La3AuGa2 [P4/mmm]
functional: r²SCAN+SOC
volume: 26.8 Å³/atom

MnAl2 [P6/mmm]
functional: HISS
remark: not the ground state
volume: 16.8 Å³/atom

BiSbAlS4Br [Cm], -2.4% biaxial strain parallel to (001)
functional: HSE06+D3(BJ)
lowest optical phonon at the zone centre (negative if imaginary): 59.60 cm⁻¹

ThNBr [P4/nmm]
functional: PBEsol
remark: doubtful: it relaxed to a cell whose proportions differ from the given one's by over 8%
mean electronic relative permittivity: 6.582
long-wavelength refractive index (mean over directions): 2.566
birefringence (extraordinary less ordinary index): -0.163

Na4CuI5 [Immm]
functional: r2SCAN
remark: doubtful
hole mass (harmonic mean over directions): 1.938 m_e

GaAl3P3N [Amm2]
functional: r2SCAN
remark: doubtful: the gap is so narrow that the bands may be crossed or inverted
calculated smallest direct gap: 0.127 eV

MoSi2-type Ti2Pd [I4/mmm], +1.5% biaxial strain parallel to (110)
functional: r2SCAN
density of states within about 0.2 eV of the Fermi level: 0.609 states/eV per atom
mean Fermi velocity: 4.331 10⁵ m/s
energy relative to the unstrained cell: 4.980 meV/atom
mean in-plane stress, positive in tension: 3.247 GPa

BeLi2SnS4 [I-4]
functional: PBEsol
elastic Debye temperature: 339.6 K

NbV5N3 [Cm]
functional: PBEsol
formation energy: -1.08 eV/atom

VTi2SiC4 [P3m1]
functional: HSE06
remark: without LO-TO splitting
highest zone-center phonon frequency: 801 cm-1

full-Heusler ScCo2Sn, +3% biaxial strain parallel to (001)
functional: r2SCAN
net magnetic moment: 0.32 μB/atom
experiment: unstrained ScCo2Sn (Fm-3m): saturation moment per atom = 0.255 μB (at 4.2 or 5 K)

Ca2MgPd2 [Immm]
functional: HSEsol
volume: 22.3 Å³/atom

Zr2C [P-3m1], in the Nb2C lattice
functional: PBEsol
remark: without LO-TO splitting
highest zone-center phonon frequency: 640 cm-1

InGa3P3As [Amm2], uniaxially strained by -1% along [001]
functional: PBEsol
lowest optical phonon at the zone centre (negative if imaginary): 56.87 cm⁻¹

SrSbAs [P3m1]
functional: WC
calculated band gap: 0.00 eV

Rb3KH4 [Pm-3m]
functional: r2SCAN
mean electron effective mass: 0.52 m_e

Ag5Sn [R32]
functional: HSE06
calculated band gap: 0.00 eV

MoNb3C2N2 [P3m1]
functional: PBEsol
lowest optical phonon at the zone centre (negative if imaginary): 130.5 cm⁻¹
resistivity from phonons at 300 K (in the basal plane): 18.48 μΩ cm
resistivity from phonons at 300 K (along c): 154.2 μΩ cm
electron-phonon coupling constant λ: 0.254
electrons' mean free path at 300 K: 8.167 nm

Cu2Bi2O2SSe [P4mm]
functional: r²SCAN+D4
formation energy: -0.82 eV/atom

W2PtRu [Amm2]
functional: r2SCAN
density: 18.36 g/cm³
mean distance to the nearest neighbour: 2.713 Å
lattice constant a: 4.518 Å
lattice constant b: 5.470 Å
lattice constant c: 9.719 Å
mean distance from the Ru site to its 12 nearest neighbours: 2.769 Å

ordered Mg0.2Hg0.8Se [I-4m2], in the MgHg4S5 lattice
functional: r2SCAN
calculated band gap: 0.16 eV

Cs3Ag2Cl2Br3 [I4/mmm]
functional: r2SCAN
hole mass (harmonic mean over directions): 1.420 m_e

Rb3NaAuICl2 [Pm]
functional: r²SCAN+D3(BJ)-ATM
static dielectric constant: 7.0

Mn3Pt [Pm-3m]
functional: HSE06
calculated band gap: 0.00 eV
experiment: Mn3Pt (cubic L1_2, Pm-3m): band gap = 0 eV (metallic, no gap)

ScAlNb2O8 [P2]
functional: HSE06+BSE
binding energy of the lowest direct exciton: 0.710 eV
energy of the lowest bright exciton: 4.205 eV
refractive index at 589 nm with excitons: 2.336

ScAlSn [Cmcm]
functional: PBEsol
bulk modulus: 76 GPa

Nb2CSi [Pmn21]
functional: r2SCAN
density of states within about 0.2 eV of the Fermi level: 0.348 states/eV per atom

Hf2SnSSe5 [P3m1]
functional: MS2
remark: doubtful: it includes the strain energy of another functional's geometry
formation energy: -1.10 eV/atom

CsLiH4N2 [Pm]
functional: PBEsol
density: 2.684 g/cm³
mean distance to the nearest neighbour: 1.393 Å
lattice constant a: 5.300 Å
lattice constant b: 3.624 Å
lattice constant c: 5.818 Å
β of the conventional cell: 107.8 °

ScAl2Si2 [P-3m1]
functional: PBEsol
volume: 18.1 Å³/atom

Cu5Ag [F-43m]
functional: MACE-MPA-0 (machine-learned potential)
shear modulus (Hill average): 42.03 GPa
Young's modulus (Hill average): 111.6 GPa
elastic constant C11: 150.9 GPa
elastic constant C12: 86.26 GPa
elastic constant C44: 50.11 GPa
Poisson's ratio (Hill average): 0.328

Li4OBrI [I4mm]
functional: PBEsol
remark: without LO-TO splitting
highest zone-center phonon frequency: 552 cm-1